Simulation summary

At the r²SCAN level, orthorhombic TaZnAl (space group Amm2, #38) shows a plasma energy of 2.82 eV, a root mean square (RMS) electron velocity on the Fermi surface of 5.03 ×10⁵ m/s, a ρ_0 × λ of 32.2 ×10⁻¹⁶ Ω m², a plasma frequency along the direction where it is lowest of 2.55 eV, a maximum plasma frequency of 3.23 eV and a resistivity × MFP along the best axis of 26.5 ×10⁻¹⁶ Ω m². At the r2SCAN+U shifted to the HSE06 gap level, orthorhombic Cs2Li3FeO4 (space group Ibam, #72) shows a refractive index at 589 nm for light polarized along a of 1.85, a refractive index along the b axis at 589 nm of 1.85 and a n_c(589 nm) of 1.82. At the r²SCAN level, orthorhombic ScFeC (space group Cmmm, #65) shows a NN Fe–C separation of 1.88 Å and a NN Sc–C separation of 2.24 Å. At the r²SCAN level, orthorhombic CePS (space group Pnma, #62) shows a V_zz at the P nucleus of -11.1 ×10²¹ V/m² and an asymmetry parameter η of the P EFG tensor of 0.66. At the HSE06 level, orthorhombic EuGa2Te4 (space group Cccm, #66) shows a calculated E_g of 0.82 eV. In experiments on EuGa2Te4 (Imma), the band gap is 1.1 eV (powder, 295 K, diffuse reflectance). At the r²SCAN level, Ni4AgIn (space group F-43m) shows a cell volume per atom of 13.1 A^3/atom. At the r²SCAN level, orthorhombic NiCu (space group Pmmn, #59) shows an absorption cross section per unit volume of a small sphere in water from 400 to 700 nm of 18 μm²/μm³ and an absorption cross section per unit volume of a small sphere in water from 700 to 1350 nm of 4.1 μm²/μm³. At the r2SCAN+rVV10 level, monoclinic C10H12N4O (space group P2/c, #13) shows a stiffness coefficient c44 of 6.8 GPa, a stiffness coefficient c55 of 3.1 GPa, a stiffness coefficient c66 of 16.4 GPa, a stiffness coefficient c15 of 0.9 GPa, a stiffness coefficient c25 of 1.1 GPa and a stiffness coefficient c35 of -1.5 GPa.